Simulation summary

rutile niobium dioxide [P4₂/mnm], under 2 GPa pressure | GGA-PBEsol | volume: 11.6 Å³/atom; vs experiment: NbO2 (I41/a) at ambient pressure: volume = 11.71 Å³/atom (diffraction)
Cs₂Mn₄O₉ [I4̄2d] | PBE+U | volume: 17.4 Å³/atom
BaCa2PbO [P4/mmm] | GGA-PBE | volume: 27.2 Å³/atom
Li2CoGeO4 [P2/m], -1% uniaxial strain along [010] | GGA-PBEsol | volume: 8.8 Å³/atom
Ge₄Se₃Te [R3m], under 8 GPa pressure | GGA-PBEsol | volume: 20.4 Å³/atom
Rb2VPAs [Immm] | GGA-PBEsol | volume: 27.3 Å³/atom
Sc [Fm-3m] | PBE+SOC | volume: 24.7 Å³/atom; vs experiment: volume = 23.41 Å³/atom (diffraction)
AgRu₂Ti [P4/mmm] | GGA-PBEsol | volume: 14.7 Å³/atom